{"formula": "intermetallic PtFe2", "sg": "No. 164", "xc": "LAK", "density of states within about 0.2 eV of the Fermi level [states/eV per atom]": 0.845, "mean Fermi velocity [10⁵ m/s]": 3.455, "spin polarisation near the Fermi level [%]": -66.61, "largest spin moment on one atom [μB]": 3.094}
{"formula": "ceria (CeO2)", "sg": "Fm-3m", "xc": "DFT-r2SCAN", "remark": "without LO-TO splitting", "highest zone-center phonon [cm-1]": 435, "observed": "highest zone-centre phonon = 465 cm⁻¹ (fluorite)"}
{"formula": "2H-gallium(III) phosphide", "case": "+2.4% axial strain in the [11-20] direction", "xc": "DFT-PBEsol", "remark": "without LO-TO splitting", "highest zone-center phonon [cm-1]": 364, "observed": "unstrained GaP (zinc blende, F-43m): highest zone-centre phonon = 367 cm⁻¹ (Raman spectroscopy)"}
{"formula": "Rb2ScAgCl6", "sg": "P4/mmm", "case": "+3% uniaxial strain along [110], other dimensions held", "xc": "DFT-PBEsol", "mean distance to the nearest neighbour [Å]": 2.701, "shortest distance from Rb to its first shell of neighbours [Å]": 3.623, "longest distance from Rb to its first shell of neighbours [Å]": 3.733}
{"formula": "ordered PbHf0.5Ti0.5O3", "sg": "No. 25", "case": "biaxially strained by -1.6% in the (001) plane", "xc": "MACE-MPA-0 (machine-learned potential)", "energy relative to the unstrained cell [meV/atom]": 3.567, "mean in-plane stress, positive in tension [GPa]": -2.137}
{"formula": "intermetallic CuGa", "sg": "No. 123", "xc": "PBEsol+D3(BJ)", "remark": "doubtful", "mean Fermi velocity [10⁵ m/s]": 10.00}
{"formula": "tetragonal BaTiO3", "sg": "P4mm", "case": "at 5 GPa", "xc": "DFT-HSE06", "calculated smallest direct gap [eV]": 3.641, "observed": "BaTiO3 (tetragonal, P4mm) at ambient pressure: smallest direct gap = 3.05 eV (single crystal, 298 K, from k^2 extrapolation, optical absorption edge)"}
{"formula": "ZnGe2HfO5", "sg": "P3m1", "xc": "rVV10", "volume [Å³/atom]": 15.2}
{"formula": "Pb3SSeTe", "sg": "Imm2", "xc": "DFT-PBE", "volume [Å³/atom]": 30.7}
{"formula": "GaAlAs2", "sg": "P3m1", "xc": "DFT (LDA)", "volume [Å³/atom]": 22.6}
{"formula": "epsilon-tantalum mononitride", "sg": "No. 189", "case": "-1.6% axial strain in the [0001] direction", "xc": "DFT-PBEsol", "mean transverse strain [%]": 0.355}
{"formula": "CdFeCr4S8", "sg": "F-43m", "xc": "DFT-PBE", "remark": "not the ground state", "magnetic moment [μB/atom]": 1.14}
{"formula": "LiBiTiSnO6", "sg": "R3", "xc": "DFT-PBE", "electron effective mass [m_e]": 4.15}
{"formula": "Cd2SSe", "sg": "P-4m2", "case": "-1% uniaxial strain along [100]", "xc": "Stillinger-Weber (force field)", "remark": "without LO-TO splitting", "highest zone-center phonon [cm-1]": 369}
{"formula": "beta-GaS", "sg": "P63/mmc", "case": "-1.5% biaxial strain in the (0001) plane", "xc": "PBE+D3(BJ)", "lattice constant a [Å]": 3.533, "lattice constant c [Å]": 15.52, "density [g/cm³]": 4.029, "mean distance to the nearest neighbour [Å]": 2.325, "shortest distance from S to its first shell of neighbours [Å]": 2.325, "longest distance from S to its first shell of neighbours [Å]": 2.325, "observed": "unstrained GaS (GaS type, P63/mmc): a = 3.586 Å; unstrained GaS (hexagonal, P63/mmc): density = 3.75 g/cm³"}
{"formula": "vanadium platinum silicide (VPtSi)", "sg": "No. 216", "xc": "DFT-PBEsol", "volume [Å³/atom]": 16.0}